Computed values

A-site-ordered perovskite Cu₃Mn₄ThO₁₂ by DFT-r2SCAN -> volume 9.9 Å³/atom; vs measured: volume 9.96 Å³/atom (diffraction)